DFT results

Measurements on CoFe (CuZn type, Pm-3m) find an ordered moment of 3 μB (for Fe, ordered state).
Q: What does PBEsol give for CoFe (Cmmm)?
A: The average DOS within approximately ±0.2 eV of the Fermi level is 0.915 states/eV per atom, the average Fermi velocity is 3.571 10⁵ m/s, the degree of spin polarisation around EF is -62.31 %, the largest atomic spin magnetic moment is 2.521 Bohr magnetons and the ΔE relative to the CsCl-type structure is 41.34 meV/atom.

Task: estimate the PET-MAD-S 1.6 (machine-learned potential) result for Cd7MgS6Se2 (P3m1).
Answer: isotropic shear modulus μ (Hill approximation) 15.49 GPa, isotropic Young's modulus in the Voigt–Reuss–Hill (VRH) scheme 42.63 GPa, single-crystal elastic constant C11 79.55 GPa, single-crystal elastic constant C12 50.12 GPa, single-crystal elastic constant C13 41.90 GPa and single-crystal elastic constant C33 87.74 GPa

Q: What does PBEsol give for Zr5Hf2CN6 (Cm) ((001) plane strained biaxially by +1.2%)?
A: The mean atomic volume is 12.0 Å^3/atom.

Q: What does PBE give for SbO2 (Fm-3m) (in the unit cell of BiO2)?
A: The electronic density of states at the Fermi level N(EF) is 0.648 states/eV per atom and the average Fermi velocity is 3.015 10⁵ m/s.

In experiments on SnO2 (cassiterite, P42/mnm), the density is 6.8 g/cm³ (natural mineral, specific gravity).
Task: estimate the PBE result for SnO2 (P42/nmc).
Answer: crystallographic density Dx 7.007 g cm⁻³, average distance from each atom to its closest neighbor 2.050 Å, cell parameter a 3.598 Å, length of lattice vector c 5.519 Å and mean distance between the tin site and the 4 closest atoms 2.050 Å

Task: estimate the SevenNet-0 (machine-learned potential) result for TiZr2WSi4 (Pm).
Answer: incompressibility 146 GPa

Q: What does r2SCAN+D3(BJ) give for GaAlO3 (R3m)?
A: The effective mass of electrons is 0.33 m_0.

Task: estimate the PBE result for AlGaCu2Te4 (I-4) (+2.4% strain along the [100] axis, no transverse cell relaxation).
Answer: average distance from each atom to its closest neighbor 2.640 Å, minimum first-shell coordination distance d_min of Cu 2.621 Å and maximum first-shell bond length around copper 2.623 Å

Q: What does PBEsol give for PbHgS2 (P3m1)?
A: The mean atomic volume is 22.8 Å^3/atom.

Q: What does rSCAN give for a free-standing 2D crystal of GaS (in the unit cell of GaSe) (remark: without LO-TO splitting)?
A: The ω_max(Γ) is 341 1/cm.

Q: What does mBJ give for AlScO3 (Cm)?
A: The calculated smallest valence-to-conduction band gap at the same k-point is 4.394 eV.

Q: What does LAK give for CdI2-type PdTe2 (4 GPa)?
A: The average DOS within approximately ±0.2 eV of the Fermi level is 0.473 states/eV per atom and the average Fermi velocity is 6.943 10⁵ m/s.

Q: What does HSE06 give for InCu2ScO4 (P312)?
A: The calculated band gap Eg is 2.60 eV.

Q: What does PET-MAD-S 1.6 (machine-learned potential) give for In3As2Sb (I-4m2)?
A: The isotropic shear modulus μ (Hill approximation) is 23.38 GPa, the isotropic Young's modulus in the Voigt–Reuss–Hill (VRH) scheme is 60.83 GPa, the single-crystal elastic constant C11 is 86.85 GPa, the single-crystal elastic constant C12 is 24.57 GPa, the single-crystal elastic constant C13 is 41.10 GPa and the single-crystal elastic constant C33 is 70.81 GPa.

Q: What does PET-OMat-S (machine-learned potential) give for Mg2YbSb2 (P-3m1) ((0001) plane strained biaxially by +0.75%) (remark: doubtful: it relaxed to a cell whose proportions differ from the given one's by over 8%)?
A: The energy difference ΔE with respect to the unstrained lattice is 0.884 meV/atom and the average in-plane stress (σxx + σyy)/2 (tensile > 0) is 0.700 GPa.

As measured, CuCl (zincblende, F-43m) has a bulk modulus of 39.33 GPa (single crystal, adiabatic, ultrasonic pulse).
Q: What does CHGNet 0.3.0 (machine-learned potential) give for wurtzite CuCl (P63mc)?
A: The incompressibility is 58 GPa.

Task: estimate the rev-vdW-DF2 result for MoZrCl4 (P2/m).
Answer: mean atomic volume 19.8 Å^3/atom

Q: What does PBE give for Zr2GaBi (Amm2)?
A: The average DOS within approximately ±0.2 eV of the Fermi level is 0.364 states/eV per atom and the average Fermi velocity is 3.631 10⁵ m/s.

Experiment gives unstrained Nb3Br8 (R-3m) a volume of 25.64 Å³/atom (diffraction).
Task: estimate the LDA result for beta-Nb3Br8 ((0001) plane strained biaxially by +2%).
Answer: mean atomic volume 24.9 Å^3/atom

Task: estimate the PBEsol result for In5AuNi2Pd2 (Pm) ((001) plane strained biaxially by -2%) (remark: doubtful).
Answer: average DOS within approximately ±0.2 eV of the Fermi level 0.413 states/eV per atom and energy difference ΔE with respect to the unstrained lattice 6.739 meV/atom

Task: estimate the r²SCAN result for TaNb2W4Al (P4/mmm) (+2.4% biaxial strain in the (110) plane).
Answer: average DOS within approximately ±0.2 eV of the Fermi level 0.866 states/eV per atom, energy difference ΔE with respect to the unstrained lattice 18.00 meV/atom and average in-plane stress (σxx + σyy)/2 (tensile > 0) 6.735 GPa

Q: What does revPBE+D3(BJ) give for AgNaK4Cl6 (Cmmm) (strained +3.38% in shear between [010] and [001]) (remark: doubtful)?
A: The directionally averaged hole effective mass (harmonic mean) is 1.942 m_0.

Q: What does r²SCAN give for BiK3Cl6 (Fm-3m)?
A: The mean atomic volume is 35.4 Å^3/atom.

Q: What does PBEsol give for Sn2GeSi (P-4m2)?
A: The lowest zone-centre optic mode frequency (negative when imaginary) is 58.76 1/cm.

Q: What does HSE06@PBE give for SnSi5C6 (R3)?
A: The calculated smallest valence-to-conduction band gap at the same k-point is 3.568 eV.

Task: estimate the r²SCAN result for TiHfSrBaO6 (Pmmm) ((100) plane strained biaxially by -1%) (remark: doubtful).
Answer: directionally averaged hole effective mass (harmonic mean) 1.294 m_0

Q: What does PBEsol give for NbAlO4 (P-4m2) (12 GPa)?
A: The cell parameter a is 3.332 Å, the length of lattice vector c is 4.976 Å, the crystallographic density Dx is 5.526 g cm⁻³, the average distance from each atom to its closest neighbor is 1.885 Å and the mean distance between the aluminum site and the 4 closest atoms is 1.880 Å.

Q: What does PET-OMat-S+D3(BJ) (machine-learned potential) give for Zr2HfS6 (P-3m1) ((0001) plane strained biaxially by -4.5%)?
A: The energy difference ΔE with respect to the unstrained lattice is 35.76 meV/atom and the average in-plane stress (σxx + σyy)/2 (tensile > 0) is -2.869 GPa.

Experiment gives InAs (wurtzite, P63mc) a band gap of 0.44 eV (nanostructure, 300 K, polarized photocurrent spectroscopy).
Q: What does PBE give for WZ InAs (1 GPa)?
A: The calculated band gap Eg is 0.00 eV.

Task: estimate the LDA result for AlGaSb2 (Cm) ((001) plane strained biaxially by +2.4%).
Answer: maximum first-shell bond length around antimony 2.692 Å and perpendicular strain ε⊥ along the (001) normal -1.923 %

Task: estimate the r2SCAN+rVV10 result for ZnGeO2 (P4mm).
Answer: mean atomic volume 14.4 Å^3/atom

In experiments on SiC (α, wurtzite, P63mc), the electron mass is 0.6 m_e.
Task: estimate the PBE result for 51R-SiC.
Answer: effective mass of electrons 0.49 m_0